Computed values

crystal; space group; functional; average volume per atom [Å³ per atom]; lab value
BaCaZnTe3; Cmcm; r2SCAN; 33.7; -
C3Si2; Imm2; PET-OMAD-S (machine-learned potential); 9.5; -
YLuAl2O6; R-3, #148; r2SCAN; 12.4; -
BeZnTe2; I-42d; r2SCAN; 25.4; -
IrPb; Cmcm, #63; PET-MAD-S 1.6 (machine-learned potential); 21.1; IrPb (P63/mmc): volume = 19.21 Å³/atom (diffraction)
η-AuSn4; Ccce, #68; r2SCAN; 25.5; AuSn4 (Aea2): volume = 24.84 Å³/atom (diffraction)
Zn2BiS; R-3m, #166; r2SCAN+rVV10; 20.0; -
ZnSe (zinc selenide); -; PET-MAD-S 1.6 (machine-learned potential); 22.7; volume = 22.76 Å³/atom (diffraction)